beta-manganese(IV) oxide [P42/mnm] by PBEsol => unit-cell edge length a 4.377 Å, lattice constant c 2.832 Å; vs experimental value: a = 4.4, c = 2.874 Å (beta-MnO2 (pyrolusite, rutile type), tetragonal, powder XRD)
Pt3SSe5 [P3m1] by rev-vdW-DF2 => unit-cell edge length a 3.751 Å, lattice constant c 14.89 Å
ordered Mg0.5Cd0.25Zn0.25O [Amm2], Ga replacing Cd (GaCd), substituted fraction x = 1/4 by r2SCAN => unit-cell edge length a 3.330 Å, lattice parameter b 7.865 Å, lattice constant c 8.067 Å, average distance from the impurity site to the 4 nearest atoms 1.872 Å, change in cell volume per atom -1.728 %
Li3Cl2Br [P3m1] by PBE => unit-cell edge length a 4.013 Å, lattice constant c 19.30 Å
GST225 [Cm], Bi replacing Sb (BiSb) (site 1 of 2), substituted fraction x = 1/8 by r2SCAN => unit-cell edge length a 13.59 Å, lattice parameter b 6.099 Å, lattice constant c 9.607 Å, average distance from the impurity site to the 6 nearest atoms 3.150 Å, change in cell volume per atom 0.745 %
ordered Na0.5Li0.5TaO3 [R3], Sn replacing Ta (SnTa) (site 2 of 2), substituted fraction x = 1/8 by PBEsol => unit-cell edge length a 5.353 Å, lattice constant c 13.81 Å, average distance from the impurity site to the 6 nearest atoms 2.051 Å, change in cell volume per atom 0.807 %
ordered Sc0.75Al0.25N [I4/mmm] by r2SCAN => unit-cell edge length a 4.440 Å, lattice constant c 8.743 Å
GaAl2N3 [Cmc21] by PBEsol => unit-cell edge length a 9.403 Å, lattice parameter b 5.426 Å, lattice constant c 5.062 Å, density ρ 4.262 g/cm3, mean NN distance 1.899 Å, min. internuclear distance 1.888 Å
AgGaOS [Pmm2] by PBE+D3(BJ) => unit-cell edge length a 3.283 Å, lattice parameter b 3.639 Å, lattice constant c 5.776 Å
chalcopyrite copper indium selenide, Ti replacing In (TiIn), substituted fraction x = 1/8 by PBEsol => unit-cell edge length a 5.749 Å, lattice constant c 11.56 Å, average distance from the impurity site to the 4 nearest atoms 2.469 Å, change in cell volume per atom -1.028 %
B20 iron monosilicide by PBE => unit-cell edge length a 4.448 Å; vs experimental value: a = 4.517 Å (B20)
ZrTa2HfN2 [P4mm] by PBEsol => unit-cell edge length a 3.087 Å, lattice constant c 9.005 Å
ordered AlP0.5As0.5 [Cm] by PBEsol => unit-cell edge length a 20.46 Å, lattice parameter b 3.940 Å, lattice constant c 6.822 Å
TiSiC2 [P3m1], B replacing Si (BSi) (site 2 of 3), substituted fraction x = 1/9 by PBEsol => unit-cell edge length a 3.165 Å, lattice constant c 15.74 Å, average distance from the impurity site to the 4 nearest atoms 1.770 Å, change in cell volume per atom -1.763 %
NaGa4, (100) slab, ≈8-Å-thick layer by PBEsol => unit-cell edge length a 4.212 Å, lattice parameter b 11.22 Å, mean NN distance 2.690 Å, thickness between the outermost atoms 6.660 Å
ordered In0.5Ga0.5P0.5Sb0.5 [R3m] by PBEsol => unit-cell edge length a 4.213 Å, lattice constant c 21.12 Å, density ρ 5.174 g/cm3, mean NN distance 2.552 Å, min. internuclear distance 2.512 Å
Fe3Co4 [I4mm], Pd substituting for Co (site 3 of 4), 25% Pd by PBEsol => unit-cell edge length a 2.764 Å, lattice constant c 21.12 Å, average distance from the impurity site to the 8 nearest atoms 2.620 Å, change in cell volume per atom 6.325 %
MgCeLuGe2 [Cmmm] by PBEsol => unit-cell edge length a 10.04 Å, lattice parameter b 10.29 Å, lattice constant c 4.212 Å
K6Cl5Br [C2/m], S replacing Cl (SCl) (site 1 of 3), 20% S doping by PBEsol => unit-cell edge length a 23.52 Å, lattice parameter b 4.358 Å, average distance from the impurity site to the 6 nearest atoms 3.206 Å, change in cell volume per atom 1.101 %
Mo2Fe [Fmmm] by PBE => unit-cell edge length a 3.145 Å, lattice parameter b 4.278 Å, lattice constant c 12.90 Å, density ρ 9.480 g/cm3, mean NN distance 2.611 Å, min. internuclear distance 2.611 Å
ordered In0.75Ga0.25P0.25As0.75 [Pmm2] by PBEsol => unit-cell edge length a 4.176 Å, lattice parameter b 8.421 Å, lattice constant c 5.923 Å
Li2PdAl [F-43m], Ge replacing Al (GeAl), substituted fraction x = 1/8 by PBE => unit-cell edge length a 6.097 Å, average distance from the impurity site to the 8 nearest atoms 2.607 Å, change in cell volume per atom -0.232 %
Cd6S5Te [P3m1] by PBEsol => unit-cell edge length a 4.187 Å, lattice constant c 20.56 Å
VCr2O6 [P42/mnm] by PBEsol => unit-cell edge length a 4.457 Å, lattice constant c 8.563 Å
ordered InGa0.5Al0.5O3 [P-6m2], Mg replacing In (MgIn), 16.7% Mg doping by PBEsol => unit-cell edge length a 3.279 Å, lattice constant c 11.92 Å, average distance from the impurity site to the 6 nearest atoms 2.133 Å, change in cell volume per atom -1.361 %
Ga3Al5N8 [Cm], C substituting for N (site 4 of 8), 6.25% C by LDA => unit-cell edge length a 21.03 Å, lattice parameter b 3.120 Å, lattice constant c 5.396 Å, average distance from the impurity site to the 4 nearest atoms 1.942 Å, change in cell volume per atom 1.038 %
Sr2CoH6 [Fm-3m], Bi replacing Sr (BiSr), substituted fraction x = 1/8 by PBE => unit-cell edge length a 7.477 Å, average distance from the impurity site to the 12 nearest atoms 2.703 Å, change in cell volume per atom 1.682 %
RuBr3 [P63/mcm], Te substituting for Br, 1 in 18 by PBE+D3(BJ) => unit-cell edge length a 6.380 Å, lattice constant c 5.872 Å, average distance from the impurity site to the 2 nearest atoms 2.532 Å, change in cell volume per atom -0.718 %
Ti2PBr [P-6m2], ε_biaxial = +2%, strain plane (0001) in the ordered-cell basis by PBE => unit-cell edge length a 3.415 Å, lattice constant c 6.980 Å
NbMoB4 [P6/mmm] by PBEsol => unit-cell edge length a 3.075 Å, lattice constant c 6.477 Å
rock-salt yttrium monoantimonide [Fm-3m], La replacing Y (LaY), substituted fraction x = 1/16 by PBE => unit-cell edge length a 6.229 Å, average distance from the impurity site to the 6 nearest atoms 3.174 Å, change in cell volume per atom 1.103 %
LaAuAl3 [I4mm], In replacing Al (InAl) (4-fold site), substituted fraction x = 1/15 by PBEsol => unit-cell edge length a 4.365 Å, lattice constant c 10.87 Å, average distance from the impurity site to the 4 nearest atoms 2.724 Å, change in cell volume per atom 1.317 %